Computed values

With HSE06, we obtain for CdUO4 (R-3m, rhombohedral) a calculated band gap of 3.5 eV.
With HSE06, we obtain for RbSiHF6 (P1, triclinic) a calculated band gap of 9.3 eV.
With PBEsol, we obtain for SrTc2P2 (I4/mmm, tetragonal) a calculated band gap of 0.0 eV.
Calculations on InGa2AlSb4 (Pmn21, orthorhombic) with HSE06 yield a calculated band gap of 0.7 eV.
Calculations on Cs2Al[B(OH)4](OH)4 (P42/n, tetragonal) with HSE06 yield a calculated band gap of 6.5 eV.
Calculations on Ba2BiPaO6 (R-3) with r2SCAN yield a calculated band gap of 2.8 eV.
With HSE06, we obtain for Ca2SiSe4 (Pnma, orthorhombic) a calculated band gap of 3.5 eV.
Calculations on MgGeN2 (I-42d) with r2SCAN yield a calculated band gap of 3.2 eV. In the lab, MgGeN2 (Pna21) shows a band gap of 4.28 eV (film, optical transmittance).
Calculations on Pb2(BO3)I (P321, trigonal) with HSE06 yield a calculated band gap of 3.9 eV.
With HSE06, we obtain for OsAsTe (P21/c, monoclinic) a calculated band gap of 2.0 eV.
Calculations on CaMgCd4Sb4 (P-3m1) with HSE06 yield a calculated band gap of 0.0 eV.
With HSE06, we obtain for NaHTe (P21/m, monoclinic) a calculated band gap of 3.0 eV.
Calculations on Rh2TiGa (Fm-3m, cubic) with r2SCANh yield a calculated band gap of 0.0 eV.
Calculations on Na4HgAs2 (R-3m, rhombohedral) with HSE06 yield a calculated band gap of 1.2 eV.
With PBE0, we obtain for ScAlCO (P63mc, hexagonal) a calculated band gap of 2.9 eV.
Calculations on AgBC4N4 (P-43m, cubic) with HSE06 yield a calculated band gap of 6.0 eV.
Calculations on BaTiF6 (R-3m) with r2SCAN yield a calculated band gap of 5.0 eV.
Calculations on Pd3Pt5P (Cmcm, orthorhombic) (non-spin-polarized) with r2SCAN yield a calculated band gap of 0.0 eV.
With HSE06, we obtain for InAl3P4 (R3m, rhombohedral) a calculated band gap of 1.8 eV.
With PBEsol, we obtain for CaTl2In (P4/mmm, tetragonal) a calculated band gap of 0.0 eV.
With HSE06, we obtain for SrP3 (C2/m, monoclinic) a calculated band gap of 0.3 eV.
Calculations on BiAlSeCl4 (I-4) with HSE06 yield a calculated band gap of 3.4 eV.
With r2SCAN, we obtain for Na2GeO3 (Cmc21, orthorhombic) a calculated band gap of 3.8 eV.
Calculations on CsV3O6(SeO3)(TeO3) (P63, hexagonal) with r2SCAN yield a calculated band gap of 2.9 eV.
With HSE06, we obtain for Th2PON (P3m1, trigonal) a calculated band gap of 2.0 eV.
With HSE06, we obtain for CaTl2P2 (P63/mmc) a calculated band gap of 0.0 eV.
With rev-vdW-DF2, we obtain for Sr3Cu2O4Br2 (I4/mmm, tetragonal) a calculated band gap of 0.0 eV.
With HSE06, we obtain for Mg2MnAs2 (P-3m1, trigonal) a calculated band gap of 1.1 eV.
With r2SCAN+rVV10, we obtain for Li3SbS3 (R3m, rhombohedral) a calculated band gap of 2.9 eV.
With GW (G₀W₀@r2SCAN), we obtain for LiAsP2O7 (P21, monoclinic) (start: r²SCAN) a calculated band gap of 7.9 eV.
Calculations on HIO3 (P212121, orthorhombic) with HSE06+D3 yield a calculated band gap of 4.6 eV.
With r2SCAN+rVV10, we obtain for La3Sn (Pm-3n, cubic) a calculated band gap of 0.0 eV.